Simulation summary

At the GW (G0W0 from PBEsol) level, rutile TiO2 (P42/mnm) shows a computed band gap of 3.13 eV. In the lab, it shows a band gap of 3.0 eV (rutile). At the PBE level, FePt2Li (P4/mmm) (keeping the FePt2Ni lattice) shows a computed band gap of 0.00 eV. At the HSE06 level, ZrTi3Se8 (P-4m2) shows a computed band gap of 0.00 eV. At the PBE0 level, Ruddlesden–Popper K2NiF4 shows a computed band gap of 7.14 eV. At the LDA level, PbHgSSe (P63mc) shows a computed band gap of 0.58 eV. According to LDA, BaAs2 (P6/mmm) has a computed band gap of 0.00 eV. According to PW91, ordered Nb0.5Ta0.5W (P4/mmm) has a computed band gap of 0.00 eV. According to HSE06@PBE, ordered Al0.5Ga1.5O3 (R3) (-2% biaxial strain parallel to (0001)) has a computed band gap of 5.03 eV. Experiment gives Al0.5Ga1.5O3 (alloy, monoclinic beta, C2/m) a band gap of 5.15 eV (film, XPS energy loss onset).